First-principles data

Crystal, Symmetry, System, Method, Remark, Result, experiment
GaAl2PAs2, I-4m2, +2% biaxial strain in the (001) plane, PBE0@PBE, -, calculated bandgap 2.4 eV, -
VRuO4, Cmmm, +1.2% uniaxial strain along [001], PBE, -, lattice parameter a 6.558 Å; cell length b 6.645 Å; c-axis lattice parameter 2.833 Å; volumetric mass density 5.811 g/cm3; average nearest-neighbor distance ⟨d_NN⟩ 1.924 Å; shortest V nearest-neighbour distance 1.907 Å, -
AuAlF4, Cmmm, -, PBEsol, -, CBM effective mass 0.79 mₑ, -
GaScAl2O6, "R3, no. 146", -1% biaxial strain in the (0001) plane, PBEsol, -, lattice parameter a 4.929 Å; c-axis lattice parameter 13.34 Å; volumetric mass density 4.697 g/cm3; average nearest-neighbor distance ⟨d_NN⟩ 1.889 Å; shortest Al nearest-neighbour distance 1.857 Å; distance from aluminum to the furthest atom in its first coordination sphere 1.972 Å, -
B2 CoFe, -, -3% uniaxial strain along [110], CHGNet 0.3.0 (machine-learned potential), without LO-TO splitting, maximum zone-center phonon frequency (no LO-TO splitting) 193 cm-1, -
Li6Ti2VF18, "P-3, no. 147", -, PBE+U, -, average volume per atom 11 Å^3/atom, -
Zn6S5Te, "Cm, no. 8", -1% uniaxial strain along [100], PBE, -, CBM effective mass 0.15 mₑ, -
BAl3P2As2, Pmm2, -, GFN1-xTB (tight binding), -, "G_Hill 38.46 GPa; E_Hill 100.0 GPa; Poisson's ratio (Hill) 0.300; empirically estimated Vickers hardness 5.808 GPa; v_L (polycrystal) 6.391 km/s; speed of sound (shear waves, polycrystal) 3.413 km/s", -
SrTi2GeO6, P4/mmm, -, GW (G0W0@PBE), -, calculated smallest direct gap 3.537 eV, -
Hf2TiGeO8, "P2, no. 3", -0.75% uniaxial strain along [001], r2SCAN, -, distance from hafnium to the furthest atom in its first coordination sphere 2.107 Å; average strain perpendicular to the loading direction 0.261 %, -
TiGeSi2O8, "Immm, no. 71", -2% biaxial strain in the (100) plane, rigid-ion Morse (force field), -, average volume per atom 9 Å^3/atom, -
β-PtO2, "Pnnm, no. 58", -, HSE06@PBE, -, calculated bandgap 1.7 eV, "PtO2 (P-3m1): band gap = 1.3 eV (film, optical)"
FeCoNi, "Amm2, no. 38", "+3% biaxial strain in the (001) plane, other dimensions held", EAM (force field), -, strain energy 19.75 meV/atom; avg. in-plane stress (+ = tension) 8.757 GPa, -
Na2NiCl4, "I41/amd, no. 141", spins ferromagnetic, PBE, -, calculated bandgap 0.0 eV, -
Cd4S3Se, "P3m1, no. 156", -0.5% biaxial strain in the (0001) plane, PBE, without LO-TO splitting, maximum zone-center phonon frequency (no LO-TO splitting) 280 cm-1, -
chalcopyrite MgSiN2, I-42d, -1% uniaxial strain along [001], PBEsol, -, hole eff. mass (directional harmonic avg.) 1.404 mₑ; strain energy 0.250 meV/atom; applied uniaxial stress (σ > 0 for tension) -0.737 GPa, -
Li4AlGa3O8, P1, +1.2% biaxial strain in the (001) plane, PBEsol, -, strain energy 1.357 meV/atom; avg. in-plane stress (+ = tension) 2.006 GPa, -
CaMg2Bi2, "P-3m1, no. 164", -, RPBE, -, CBM effective mass 0.03 mₑ, -
MnNiSb, "F-43m, no. 216", on the lattice of MnPtSb, PBEsol, without LO-TO splitting, maximum zone-center phonon frequency (no LO-TO splitting) 171 cm-1, -
CSi9, R3m, -, PET-OMat-S (machine-learned potential), -, bulk modulus K 93 GPa, -
InGaN2, "Cm, no. 8", -1.5% uniaxial strain along [001], PBEsol, -, lattice parameter a 12.32 Å; cell length b 3.366 Å; c-axis lattice parameter 5.753 Å; volumetric mass density 6.662 g/cm3; average nearest-neighbor distance ⟨d_NN⟩ 1.995 Å; shortest In nearest-neighbour distance 2.104 Å, -
Na2Cr6O13, "C2/m, no. 12", -, PBE+U, -, net magnetic moment μ 0.6 Bohr magnetons per atom, -
Sn2PtS4Se2, "P-3m1, no. 164", -, rev-vdW-DF2, -, ΔH_f -0.4 eV/atom, -
CdZnS2, "R3m, no. 160", -, GLLB-SC, -, calculated bandgap 2.7 eV, -
Ba2CdGe2O7, "P-421m, no. 113", on the lattice of Ba2ZnGe2O7, PBEsol, -, hole eff. mass (directional harmonic avg.) 1.453 mₑ, -
YSc2InN4, "I-4m2, no. 119", "+2% biaxial strain in the (001) plane, other dimensions held", PBE, -, strain energy 11.73 meV/atom; avg. in-plane stress (+ = tension) 7.176 GPa, -
Mn2PBr, R3m, -, PBE, not the ground state; doubtful, ΔH_f -0.1 eV/atom, -
K6S2HCl, "C2, no. 5", -, PBE, doubtful, hole eff. mass (directional harmonic avg.) 6.057 mₑ, -
YScGa2N4, "R-3m, no. 166", -, rVV10, -, hole eff. mass (directional harmonic avg.) 0.685 mₑ, -
WMoSe4, "P-3m1, no. 164", +1.5% biaxial strain in the (0001) plane, rev-vdW-DF2, -, lattice parameter a 3.352 Å; c-axis lattice parameter 25.93 Å; volumetric mass density 7.839 g/cm3; average nearest-neighbor distance ⟨d_NN⟩ 2.553 Å; shortest Se nearest-neighbour distance 2.550 Å; distance from selenium to the furthest atom in its first coordination sphere 2.556 Å, -
WRuO4, "Cmmm, no. 65", -1% biaxial strain in the (010) plane, PBEsol, -, average volume per atom 11 Å^3/atom, -
Cu, -, -, PBE+SOC, -, "c44 86.42 GPa; Poisson's ratio (Hill) 0.335; v_L (polycrystal) 4.954 km/s; speed of sound (shear waves, polycrystal) 2.469 km/s; Debye temperature from elastic constants 361.9 K", "C44 = 75.7 GPa (fcc), Poisson's ratio = 0.33 (polycrystal, cast), longitudinal speed of sound = 4.76 km/s (293 K, ultrasonic), transverse speed of sound = 2.27 km/s (approximate), Debye temperature = 315 K (fcc)"